1. CaI2 (space group Pnnm), (001) surface, 6.8 Å film: DFT-r2SCAN electron affinity 2.2 eV
2. lithium thiophosphate(100) slab (space group I4̄2m), thickness t = 5.5 Å: PBE0@PBE electron affinity 2.2 eV
3. GeSSe (space group P3m1), 2D slab, 1-layer slab: PBE+D3(BJ) (remark: doubtful) electron affinity 5.9 eV
4. TlScSe₂(112̄0) slab (space group R3̄m), thickness t = 7.8 Å: DFT-PBEsol electron affinity 3.5 eV
5. 3R-silver aluminate(112̄0) slab, thickness t = 8.7 Å: DFT-PBE electron affinity 3.9 eV
6. ordered LiCl₀.₅Br₀.₅(110) slab (space group P4/mmm), thickness t = 10.7 Å: HSE06@PBE electron affinity 1.3 eV
7. ordered Ge₀.₅Si₀.₅O₂(001) slab (space group P4̄2₁m), thickness t = 11.1 Å: PW91 electron affinity 5.2 eV
8. gallium(III) telluride(112̄0) slab (space group R3̄m), thickness t = 8.1 Å: DFT-PBEsol electron affinity 4.5 eV
9. PbMgNa₂(101̄0) slab (space group P6₃/mmc), thickness t = 4.5 Å: TPSS electron affinity 2.5 eV
10. zinc blende ZnS(110) slab, thickness t = 11.4 Å: HSE06@PBE electron affinity 3.3 eV; vs measured: electron affinity = 3.8 eV ((110) face, photoemission ionisation energy minus band gap)
11. SnF2 (space group P41212), (001) surface, 8.5 Å film: DFT (LDA) electron affinity 2.0 eV
12. monoclinic indium monoselenide, 2D slab, N = 4 layers: PBE+D3(BJ) electron affinity 4.1 eV; vs measured: InSe (layered, R3m): electron affinity = 4.45 eV (few layers)
13. LiCuS (space group P63/mmc), (11-20) surface, 5.8 Å film: revPBE+D3(BJ) electron affinity 3.1 eV
14. In₅N₂P₃(100) slab (space group Imm2), thickness t = 7.8 Å: DFT-PBEsol electron affinity 4.4 eV
15. YKS₂(112̄0) slab (space group R3̄m), thickness t = 6.1 Å: DFT-HSE06 electron affinity 2.0 eV
16. BiScSb₂Te₆, 2D slab: DFT-HSE06 (remark: doubtful) electron affinity 4.4 eV
17. GaAl₅Te₃Se₃, 2D slab: rSCAN (remark: doubtful) electron affinity 3.5 eV
18. CsCl-type cesium iodide(110) slab, thickness t = 9.6 Å: DFT-r2SCAN electron affinity 1.0 eV; vs measured: CsI (Pm-3m): electron affinity = 0.1 eV
19. magnesium phosphide(112̄0) slab (space group P3̄m1), thickness t = 8.3 Å: HSEsol electron affinity 3.2 eV
20. Bi2Se3 (space group Pnma), (100) surface, 17.5 Å film: DFT-PBE electron affinity 4.4 eV
21. NbAlAs₂Br₂ (space group Pm), 2D slab, 1-layer slab: HSE06@PBE (remark: doubtful) electron affinity 4.5 eV
22. HfNCl, sheet: DFT-r2SCAN electron affinity 4.3 eV
23. rock salt lithium chloride(110) slab (space group Fm3̄m), thickness t = 10.7 Å: DFT-r2SCAN electron affinity 1.1 eV
24. ordered CdS₀.₅Se₀.₅(112̄0) slab (space group P3m1), thickness t = 8.6 Å: PBE+D3(BJ) electron affinity 4.2 eV